Computed values

At the PBE0@PBE level, ordered MoS<sub>0.75</sub>Se<sub>1.25</sub> [P3m1] (+1.6% biaxial strain in the (0001) plane, other dimensions held) shows a calculated smallest direct gap of 2.188 eV.
According to HSE06@PBE, ordered NaTa<sub>0.5</sub>Nb<sub>0.5</sub>O<sub>3</sub> [R3] (-1% biaxial strain in the (0001) plane) has a calculated smallest direct gap of 4.781 eV.
At the MACE-MPA-0 (machine-learned potential) level, fresnoite (Ba<sub>2</sub>TiSi<sub>2</sub>O<sub>8</sub>) (+1.5% biaxial strain in the (001) plane) shows an energy relative to the unstrained cell of 4.575 meV/atom and a mean in-plane stress, positive in tension of 3.172 GPa.
At the PBEsol level, Mg<sub>10</sub>AlAs [Amm2] (-2.4% uniaxial strain along [010]) shows a volume of 20.9 Å³ per atom.
According to GW (G0W0@PBE), ordered Hg<sub>0.5</sub>Zn<sub>0.5</sub>S [P3m1] (+3% uniaxial strain along [11-20]) has a calculated smallest direct gap of 1.015 eV.
According to PBEsol, IrSb<sub>3</sub> [Im-3] (-0.8% uniaxial strain along [111]) has a volume of 24.9 Å³ per atom. As measured, unstrained IrSb3 (Im-3) has a volume of 24.73 Å³/atom (diffraction).
According to PBE, BaNi<sub>2</sub>P<sub>2</sub> [I4/mmm] (+1% biaxial strain in the (001) plane) has a volume of 18.9 Å³ per atom.
According to HSE06+D3(BJ), an ultrathin sheet of ordered In<sub>0.5</sub>Ga<sub>0.5</sub>Se (-1.6% uniaxial strain in its plane, at right angles to a shortest lattice vector) (remark: doubtful: the step to a band edge, which was taken from another method's bands, may not hold here) has an ionization potential of 6.37 eV.
At the PET-OMat-S (machine-learned potential) level, CoNi2Si6 [P-3m1] (-0.5% biaxial strain in the (0001) plane) shows a volume of 13.0 Å³ per atom.
According to PBE, an ultrathin sheet of PtSe<sub>2</sub> (-1% biaxial strain in its plane) has a calculated band gap of 1.34 eV.
According to PBEsol, GeSiCSn [P3m1] (-3% biaxial strain in the (0001) plane) has a volume of 17.4 Å³ per atom.
According to PBEsol, cubic Li3Bi [Fm-3m] (-1.2% biaxial strain in the (001) plane) has a volume of 18.2 Å³ per atom.
According to r2SCAN, IrPt<sub>2</sub>NiSi<sub>4</sub> [Pm] (-3% biaxial strain in the (100) plane) has a density of states within about 0.2 eV of the Fermi level of 0.223 states/eV per atom.
At the PBEsol level, Mo<sub>6</sub>Co<sub>7</sub> μ phase (-0.8% biaxial strain in the (0001) plane) shows a lattice constant a of 4.650 Å, a lattice constant c of 25.25 Å, a density of 10.41 g/cm³, a mean distance to the nearest neighbour of 2.440 Å, a shortest distance from Mo to its first shell of neighbours of 2.495 Å and a longest distance from Mo to its first shell of neighbours of 2.974 Å. Measurements on unstrained Mo6Co7 (W6Fe7 type (D8_5), R-3m) find a = 4.767, c = 25.65 Å (ideal composition, hexagonal axes, X-ray diffraction).
At the r2SCAN level, an ultrathin sheet of YLuCl<sub>6</sub> (+3% biaxial strain in its plane) shows an electron affinity of 2.95 eV.
At the PBEsol level, ordered PbHf<sub>0.5</sub>Ti<sub>0.5</sub>O<sub>3</sub> [P4/mmm] shows a hole mass (harmonic mean over directions) of 0.430 m_e, a shear modulus (Hill average) of 95.07 GPa, a Young's modulus (Hill average) of 243.5 GPa, an elastic constant C11 of 310.5 GPa and an elastic constant C12 of 139.2 GPa.
According to MACE-MPA-0 (machine-learned potential), Ba<sub>2</sub>PdO<sub>3</sub> [Immm] (+3% biaxial strain in the (001) plane, other dimensions held) has an energy relative to the unstrained cell of 15.49 meV/atom and a mean in-plane stress, positive in tension of 4.217 GPa.
According to MACE-MPA-0 (machine-learned potential), Pb2NbTiO6 [Pmm2] has a volume of 13.7 Å³ per atom.
At the MACE-MPA-0 (machine-learned potential) level, ordered Sr<sub>0.5</sub>Ca<sub>0.5</sub>RuO<sub>3</sub> [P4/mmm] shows a bulk modulus of 172 GPa.
At the LDA level, TiMoN2 [P3m1] shows a density of states within about 0.4 eV of the Fermi level of 0.452 states/eV per atom.
According to PBE, tetragonal WO<sub>3</sub> [P4/ncc] (+3% biaxial strain in the (100) plane, other dimensions held) has a calculated band gap of 0.54 eV. Measurements on unstrained WO3 (P21/c) find a band gap of 2.7 eV.
At the PBE level, InGaCdO<sub>4</sub> [R3m] shows a formation energy of -1.49 eV per atom.
According to PBE, ordered Sn<sub>0.4</sub>Ge<sub>0.6</sub> [R-3m] (+1.6% biaxial strain in the (0001) plane, other dimensions held) has a mean distance to the nearest neighbour of 2.624 Å, a shortest distance from Sn to its first shell of neighbours of 2.698 Å and a longest distance from Sn to its first shell of neighbours of 2.898 Å.
At the rev-vdW-DF2 level, GaBN<sub>2</sub> [P-6m2] shows a calculated smallest direct gap of 1.779 eV.
At the rev-vdW-DF2 level, CuInSi [I4mm] shows a formation energy of 0.27 eV per atom.
According to LDA, CdZnSn2O6 [R3] (+1.5% biaxial strain in the (10-10) plane, other dimensions held) has a mean electron effective mass of 0.18 electron masses.
According to HSE06, ordered In<sub>0.5</sub>Ga<sub>0.5</sub>P<sub>0.5</sub>As<sub>0.5</sub> [P3m1] has a calculated band gap of 0.31 eV.
At the GFN1-xTB (tight binding) level, InN [F-43m] (-3% biaxial strain in the (001) plane) (remark: without LO-TO splitting) shows a highest zone-center phonon frequency of 438 cm⁻¹. In the lab, InN (F-43m) shows a highest zone-centre phonon of 457 cm⁻¹ (film, Raman scattering).
At the PET-OMat-S (machine-learned potential) level, an ultrathin sheet of ordered Zr<sub>0.5</sub>Ti<sub>0.5</sub>Te<sub>2</sub> (-1.5% biaxial strain in its plane) shows an energy relative to the unstrained cell of 3.323 meV/atom and a mean in-plane stress, positive in tension of -0.842 N/m.
At the PBE+D3(BJ) level, ScSbSeTe<sub>2</sub> [Cm] shows a mean distance from the Sc site to its 6 nearest neighbours of 2.861 Å.
According to PBE, ordered In<sub>0.5</sub>Ga<sub>0.5</sub>P<sub>0.5</sub>Sb<sub>0.5</sub> [P3m1] (-2% biaxial strain in the (0001) plane) has a strain normal to the (0001) plane of 1.035 %.
At the rev-vdW-DF2 level, NbW<sub>2</sub>Mo<sub>3</sub>S<sub>6</sub>Se<sub>6</sub> [P-62m] (+3% uniaxial strain along [0001], other dimensions held) (remark: doubtful) shows a density of states within about 0.4 eV of the Fermi level of 0.206 states/eV per atom.